When AgHfF7 (silver hafnium fluoride) (P21) is calculated with r2SCAN+rVV10, the compression modulus is 57 GPa. We ran r²SCAN on LuHfF7 (P21/c) and found that its compression modulus is 56 GPa. We ran r²SCAN on FeCo7Si16 (iron cobalt silicide) (Fm-3m) and found that its compression modulus is 197 GPa. We ran r²SCAN on Sr6CdZrB6O18 (R-3) and found that its compression modulus is 77 GPa. We ran r²SCAN on K2Mo6N9 (P-62m) and found that its compression modulus is 171 GPa. We ran r²SCAN on Lu4O2NH5 (P-42m) and found that its compression modulus is 121 GPa. When Al5Cu5GeO12 (Pm) is calculated with r2SCAN+U, the compression modulus is 98 GPa. When HgPo (F-43m) is calculated with r2SCAN+rVV10, the compression modulus is 38 GPa. We ran r2SCAN+rVV10 on Ba2La3As3S2 (I4/mmm) and found that its compression modulus is 60 GPa. We ran r2SCAN+rVV10 on TlIn2F7 (thallium indium fluoride) (Immm) and found that its compression modulus is 60 GPa. We ran r2SCAN+rVV10 on In2Se3 (indium selenide) (P31m) and found that its compression modulus is 39 GPa. When In2Se3 (beta' (monoclinic, layered), C2/m) is measured, the bulk modulus is 41.7 GPa (powder, synchrotron XRD in diamond anvil cell). We ran r²SCAN on bixbyite Al2O3 (Ia-3) and found that its compression modulus is 235 GPa. In the lab, Al2O3 (trigonal, R-3c) shows a bulk modulus of 253 GPa.